SCAN gives Li<sub>2</sub>SbNbO<sub>6</sub> (space group P4/mmm) a calculated band gap of 1.7 eV. DFT (LDA) gives ordered Sr<sub>0.5</sub>Ca<sub>0.5</sub> (space group Pm-3m) a density of states within about 0.2 eV of the Fermi level of 1.408 states/eV per atom and a mean Fermi velocity of 2.451 10⁵ m/s. hybrid DFT (HSE06) gives KCuVN2 (space group P-4m2) a largest spin moment on one atom of 1.091 μB. DFT (PBEsol) predicts that ZnN<sub>2</sub>H<sub>4</sub>Se (space group P2<sub>1</sub>) (remark: without LO-TO splitting) has a highest zone-center phonon frequency of 3313 cm⁻¹. AM05 predicts that Al3As2Sb (space group I-4m2) has a lowest optical phonon at the zone centre (negative if imaginary) of 69.24 cm⁻¹. DFT (PBE) predicts that zincite (ZnO) (uniaxial [1-100] strain of +1.6%, laterally clamped) has a mean distance to the nearest neighbour of 2.010 Å, a shortest distance from Zn to its first shell of neighbours of 2.010 Å and a longest distance from Zn to its first shell of neighbours of 2.017 Å. PBE+U gives MgZn<sub>5</sub>Se<sub>3</sub>Te<sub>3</sub> (space group P3m1) a volume of 27 Å³ per atom. hybrid DFT (HSE06) predicts that MnZnTe2 (space group Cm) has a calculated band gap of 2.2 eV. When MnZnTe2 (alloy, F-43m) is measured, the optical gap is 2.0 eV (UV-vis-NIR absorption edge). DFT (PBEsol) predicts that WTiO<sub>4</sub> (space group Cmmm) (+3% [001] uniaxial strain) has a lattice constant a of 6.573 Å, a lattice constant b of 6.787 Å, a lattice constant c of 2.924 Å, a density of 7.528 g/cm³, a mean distance to the nearest neighbour of 1.972 Å and a shortest distance from W to its first shell of neighbours of 1.952 Å. PBE0 predicts that wurtzite HgS (space group P6<sub>3</sub>mc) (keeping the CdS lattice) has a calculated band gap of 1.2 eV. Experiment gives unstrained HgS (cinnabar (alpha), P3121) a band gap of 2.1 eV (direct). HSE06@PBE predicts that SbSe2 (space group C2/c) (remark: doubtful: the step to a band edge, which was taken from another method's bands, may not hold here) has a calculated band gap of 0.6 eV. DFT (PBEsol) predicts that ordered Hf<sub>0.4</sub>Ti<sub>0.6</sub>N (space group Immm) ((010) in-plane biaxial strain of +1.5%) has a density of states within about 0.2 eV of the Fermi level of 0.371 states/eV per atom, an energy relative to the unstrained cell of 8.990 meV/atom and a mean in-plane stress, positive in tension of 9.346 GPa. PET-OMAD-S (machine-learned potential) gives LiTi<sub>2</sub>N<sub>3</sub> (space group Cmcm) (remark: without LO-TO splitting) a highest zone-center phonon frequency of 795 cm⁻¹. AM05 predicts that ordered Zr<sub>0.5</sub>Ti<sub>0.5</sub>H (space group Pmmm) (+2% [010] uniaxial strain) has a density of states within about 0.2 eV of the Fermi level of 0.581 states/eV per atom, a mean Fermi velocity of 2.859 10⁵ m/s, an energy relative to the unstrained cell of 1.994 meV/atom and a uniaxial stress, positive in tension of 2.599 GPa. DFT (LDA) predicts that antiperovskite Cr<sub>3</sub>GaN (space group Pm-3m) (-1.5% [111] uniaxial strain) has a density of states within about 0.2 eV of the Fermi level of 0.942 states/eV per atom, an energy relative to the unstrained cell of 1.899 meV/atom and a uniaxial stress, positive in tension of -3.933 GPa. DFT (LDA) predicts that Al<sub>2</sub>B<sub>3</sub>N<sub>4</sub>As (space group Cm) (4.5 GPa) has a density of states within about 0.2 eV of the Fermi level of 0.032 states/eV per atom. vdW-DF-cx predicts that ZnPtF<sub>6</sub> (space group R-3) (+1% [11-20] uniaxial strain) (remark: doubtful) has a hole mass (harmonic mean over directions) of 3.281 m_e. DFT (PBE) predicts that Hf<sub>2</sub>VSe<sub>3</sub>Te<sub>3</sub> (space group P3m1) (remark: doubtful: it includes the strain energy of another functional's geometry) has a formation energy of -0.8 eV per atom. MACE-MPA-0 (machine-learned potential) predicts that AuPb<sub>2</sub>Sn<sub>2</sub> (space group Ccc2) ((001) in-plane biaxial strain of -1%) has a volume of 28 Å³ per atom. DFT (PBE) predicts that MnPb (space group P2<sub>1</sub>3) (remark: not the ground state) has a density of states within about 0.2 eV of the Fermi level of 0.952 states/eV per atom, a spin polarisation near the Fermi level of -45.31 % and a largest spin moment on one atom of 3.648 μB. WC predicts that Nb<sub>3</sub>Mo<sub>3</sub>CoAg (space group R3) ((0001) in-plane biaxial strain of +1.5%) has a net magnetic moment of 0.2 μB per atom. DFT (PBE) gives ordered In<sub>0.5</sub>Al<sub>0.5</sub>As<sub>0.25</sub>P<sub>0.25</sub>Sb<sub>0.5</sub> (space group Pmm2) (-4.5% [100] uniaxial strain) a volume of 28 Å³ per atom. WC predicts that Pb<sub>2</sub>ZnO<sub>3</sub> (space group Immm) (remark: doubtful: it includes the strain energy of another functional's geometry) has a formation energy of -1.0 eV per atom. DFT (PBE) gives In<sub>4</sub>Al<sub>2</sub>P<sub>3</sub>As<sub>3</sub> (space group P3m1) a mean electron effective mass of 0.05 electron masses.